DFT results

| Formula | Space group | System | Theory | Remark | Result | lab value |
|---|---|---|---|---|---|---|
| Li4AgInSn2 | R-3m | Hg substituting for Ag, 1 in 4 | DFT-PBE | - | density of states within about 0.4 eV of the Fermi level 0.269 states/eV per atom | - |
| In2GeSiO7 | Cm | neutral H in an interstitial position (H(i)), supercell of 33 atoms | DFT-PBE | - | largest shift of a host atom 0.907 Å | - |
| WC-type NbN | P-6m2 | (11-20) surface, 5.9 Å film | DFT-PBEsol | - | surface energy 3.17 J/m² | - |
| ordered Si0.5Ge2.5N4 | Pm | neutral Ge vacancy (V(Ge)) (site 1 of 5), supercell of 28 atoms | DFT-PBEsol | doubtful: the moment doesn't fit the electron count, so bands are partly filled on this k-mesh | net spin moment of the cell 3.671 μB; largest spin moment on one atom 0.698 μB | - |
| AlB3Sb3As | R3m | - | PET-OMAD-S+D3(BJ) (machine-learned potential) | - | formation energy 0.37 eV per atom | - |
| CsRbPdBr5Cl | Imm2 | - | PET-OMAD-S+D3(BJ) (machine-learned potential) | - | formation energy -1.29 eV per atom | - |
| TaNbP2O10 | P4mm | - | DFT-r2SCAN | - | shear modulus (Hill average) 68.36 GPa; Young's modulus (Hill average) 174.0 GPa; highest zone-centre vibration of the computed cell 1181 cm⁻¹; energy of mixing from NbPO5 and TaPO5 in the P4/nmm structure 0.817 meV/atom; Poisson's ratio (Hill average) 0.272; longitudinal speed of sound in a polycrystal 6.678 km/s | - |
| InAl2P2As | P3m1 | (11-20) surface, 8.0 Å film | DFT-PBEsol | - | surface energy 0.71 J/m² | - |
| epsilon-Cu3Sn | Pmmn | (001) surface, 9.6 Å film | DFT-PBEsol | - | surface energy 0.98 J/m² | - |
| ordered Ga0.5Al0.5As | R3m | neutral As vacancy (V(As)) (next to 4 Ga), 32 atoms per supercell, pure elements as reference | DFT-r2SCAN | - | formation energy 3.55 eV | - |
| cobalt disilicide | I4/mmm | Al dopant on a Si site (Al(Si)), biaxial ε∥ = -1.2% on (001), doping level 1/16 | DFT-PBE | - | substitution energy 0.20 eV | - |
| (100)-oriented ordered Sn0.25Si0.25Ge0.5 surface | Pmn21 | H-passivated thin film, t = 6.2 Å | DFT-PBE | - | ionization energy 4.68 eV | - |
| HfNF | Pmn21 | (100) surface, 6.6 Å film | SevenNet-0 (machine-learned potential) | - | surface energy 1.32 J/m² | - |
| (001)-oriented BaNi2As2 surface | C2/m | 7.8 Å thick film | DFT-PBE | - | calculated band gap 0.00 eV | bulk BaNi2As2 (C2/m): band gap = 0 eV (a metal, no gap) |
| spinel zinc indate | - | - | DFT-r2SCAN | - | formation energy -1.75 eV per atom | - |
| (11-20)-oriented 15R-zinc sulfide surface | R3m | 7.7 Å thick film | DFT (LDA) | - | electron affinity 3.82 eV | ZnS (phase not stated): electron affinity = 3.9 eV (300 K) |
| matlockite-type SrFCl | - | - | PBE+D3 | doubtful | hole mass (harmonic mean over directions) 1.587 m_e | - |
| (110)-oriented TiIrSi2 surface | Pmc21 | 8.9 Å thick film | MACE-MPA-0 (machine-learned potential) | - | surface energy 1.07 J/m² | - |
| (110)-oriented body-centered cubic niobium surface | - | 14.0 Å thick film | DFT-PBEsol | doubtful: it includes the strain energy of another functional's geometry | surface energy 2.33 J/m² | Nb (Im-3m): mean surface energy = 2.1 J/m² (high temperature, printed temperature unit doubtful) |
| SnGe3Si2N8 | R3m | neutral N vacancy (next to 3 Ge and 1 Sn), 28-atom cell | DFT-r2SCAN | - | calculated widest gap near the Fermi level 1.738 eV; calculated gap between filled and empty levels 0.000 eV | - |
| ordered Sn1.5Si7.5Ge8Sb | Cm | dopants close together | DFT-PBE | - | shortest distance between the two Sb atoms 3.984 Å | - |
| Pd3Zn | P63/mmc | - | DFT-PBEsol | - | density of states within about 0.2 eV of the Fermi level 1.096 states/eV per atom | - |
| Ge5STe4 | Cm | - | PET-MAD-S 1.6 (machine-learned potential) | - | bulk modulus 30 GPa | - |
| Ba2Ag2PBi | P-6m2 | Cs dopant on a Ba site (Cs(Ba)), 12.5% Cs-doped | PBE+D4 | - | density of states within about 0.4 eV of the Fermi level 0.105 states/eV per atom | - |
| In2AuSb3 | Imm2 | - | PET-OMAD-S (machine-learned potential) | - | volume 32.3 Å³ per atom | - |
| InGaN2 | Cm | (010) surface, 6.7 Å film | HSE06@PBE | - | calculated band gap 1.81 eV | In0.5Ga0.5N (alloy, wurtzite, P63mc): band gap = 1.75 eV (film, 295 K, optical absorption) |
| ordered Al0.25Ga0.75Te0.5Se0.5 | Cm | - | DFT (LDA) | - | electron effective mass 0.11 electron masses | - |
| HfZr3Ti2N6 | P-3m1 | neutral Ti vacancy (V(Ti)), supercell of 48 atoms | DFT-PBEsol | - | density of states within about 0.4 eV of the Fermi level 0.320 states/eV per atom | - |
| Ti6AlTlN2 | Fm-3m | neutral Al vacancy (V(Al)), supercell of 40 atoms | optB86b-vdW | doubtful: the average over energy may be far from the value at the Fermi level itself, and can even change the other way | density of states within about 0.4 eV of the Fermi level 0.957 states/eV per atom | - |
| ordered Mg0.5Zn0.5Cl2 | C2/m | two-dimensional (2D) nanosheet, 2L | PBE0@PBE | - | calculated smallest direct gap 6.879 eV | - |
| Na4SiGeS5O | Cm | - | PBEsol+D3(BJ) | doubtful: it includes the strain energy of another functional's geometry | energy of mixing from Na4SiGeO6 and Na4SiGeS6 in the Cm structure -3.006 meV/atom | - |
| FeTeSe | Pmn21 | Mn substituting for Fe, 12.5% Mn | DFT-PBEsol | - | calculated gap between filled and empty levels 0.000 eV | - |